First-principles data

hybrid DFT (HSE06) predicts that Pb2SbBr (R-3m) (remark: doubtful: the gap is so narrow that the bands may be crossed or inverted) has a calculated E<sub>g</sub> of 0.11 eV. DFT (r2SCAN) predicts that PtRu (No. 123) (+3.6% shear strain between [100] and [001]) has a calculated E<sub>g</sub> of 0.00 eV. As measured, ScPO4 (I41/amd) has a band gap of 7.2 eV. DSH gives scandium phosphate (ScPO<sub>4</sub>) (No. 65) a calculated E<sub>g</sub> of 4.48 eV. DFT-PBEsol predicts that NbTi<sub>3</sub>C (No. 221) has a calculated E<sub>g</sub> of 0.00 eV. HSE06+D3(BJ) gives BSe (R-3m) a calculated E<sub>g</sub> of 2.46 eV. DFT (r2SCAN) predicts that Fe<sub>4</sub>TiS<sub>4</sub> (No. 87) (remark: doubtful) has a calculated E<sub>g</sub> of 0.00 eV. r2SCAN+SOC gives GaInCa<sub>2</sub>N<sub>2</sub> (No. 99) (at 3 GPa) a calculated E<sub>g</sub> of 0.00 eV. DFT-PBEsol predicts that In<sub>2</sub>CuAgNi<sub>2</sub> (No. 156) (-2% biaxial strain in the (11-20) plane) has a calculated E<sub>g</sub> of 0.00 eV.